Crystal & Space group & System & Functional & Remark & Result & observed \\
\hline
tetragonal AuCl₂Li & No. 122 & - & GGA-PBEsol & - & calculated E_g^dir 1.109 eV & - \\
orthorhombic Cd₃HgS₂Se₂ & No. 25 & - & r2SCAN meta-GGA & - & calculated E_g^dir 0.730 eV & - \\
trigonal Ag₂SrTe₂ & No. 164 & - & HSE06 hybrid DFT & - & calculated E_g^dir 1.717 eV; m_h* (harmonic average over directions) 0.259 m_e & - \\
cubic Li₂NaP & No. 225 & - & QSGW & - & calculated E_g^dir 4.104 eV & - \\
davemaoite (CaO₃Si) & No. 221 & ε_[001] = +1%, uniaxial & HSE06 hybrid DFT & - & calculated E_g^dir 6.896 eV; E_strain 0.789 meV per atom; applied uniaxial stress (σ > 0 for tension) 2.756 GPa & - \\
monoclinic Mg₆SSe₂Te₃ & No. 6 & biaxial ε_∥ = -1.2%, (100) plane & GGA-PBEsol & - & calculated E_g^dir 1.872 eV & - \\
rhombohedral Mg₃MoO₆ & No. 146 & - & MS2 & - & calculated E_g^dir 2.858 eV & - \\
tetragonal BeGeLi₂Se₄ & No. 82 & at the lattice parameters of Li₂BeSiSe₄ & SCAN0 & - & calculated E_g^dir 4.176 eV & - \\
wolframite-type InO₄V & No. 13 & +3% biaxial strain parallel to (001), zero out-of-plane strain & DD-RSH-CAM & - & calculated E_g^dir 3.885 eV & - \\
SiGe & P3m1 & at 1.5 GPa & GGA-PBEsol & - & calculated E_g^dir 0.700 eV & - \\
trigonal SSe₃Zr₂ & No. 164 & - & DFT-LDA & - & calculated E_g^dir 0.468 eV & - \\
LiLuC2O6 & R-3 & +2.4% uniaxial strain along [0001], other dimensions held & HSE06 hybrid DFT & - & calculated E_g^dir 7.088 eV & - \\
tetragonal BaS₄W & No. 88 & - & PBE0+SOC & - & calculated E_g^dir 3.149 eV; Hill-averaged shear modulus G_H 5.88 GPa; E_VRH 16.56 GPa; elastic tensor component C11 47.74 GPa; elastic tensor component C12 24.61 GPa; elastic tensor component C13 21.74 GPa & - \\
MgHg2Zn3S6 & P3m1 & - & r²SCANh & - & calculated E_g^dir 1.841 eV & - \\
tetragonal GeIn₂MgN₄ & No. 82 & at the lattice parameters of MgGa₂GeN₄ & AM05 & - & calculated E_g^dir 1.675 eV & - \\
trigonal CsI₃Na₂ & No. 164 & - & PBEsol0 & - & calculated E_g^dir 5.117 eV; Hill-averaged shear modulus G_H 7.17 GPa; E_VRH 18.43 GPa; elastic tensor component C11 20.96 GPa; elastic tensor component C12 8.78 GPa; elastic tensor component C13 11.44 GPa & - \\
tetragonal Bi₂OSr₄ & No. 139 & - & HSEsol & - & calculated E_g^dir 1.536 eV & - \\
trigonal Ga₅In₃S₃Se₅ & No. 156 & 1 GPa & HSE06+D3(BJ) & - & calculated E_g^dir 1.637 eV & - \\
rhombohedral Al₄InN₅ & No. 166 & biaxial ε_∥ = +1.6%, (0001) plane & DSH & doubtful: differences from other cells or methods may come from unequal k-meshes, smearings or other settings & calculated E_g^dir 4.749 eV & Al0.8In0.2N (alloy, P63mc): band gap 4.24 eV (film, along c, 300 K, spectroscopic ellipsometry) \\
BiScS3 & P21/m & - & r²SCAN0 & - & calculated E_g^dir 3.156 eV & - \\
monoclinic NbO₆SbSr & No. 8 & - & HSE06 hybrid DFT & - & calculated E_g^dir 4.707 eV & - \\
tetragonal Cs₂SnTe₄Zn & No. 121 & - & evGW0@PBEsol & - & calculated E_g^dir 2.555 eV & - \\
monoclinic I₅K₂Li₃ & No. 12 & +5.4% shear deformation between [001] and [010] & AM05 & - & calculated E_g^dir 3.932 eV & - \\
orthorhombic CCl₂F₂ & No. 43 & - & DFT-LDA & - & calculated E_g^dir 5.439 eV & - \\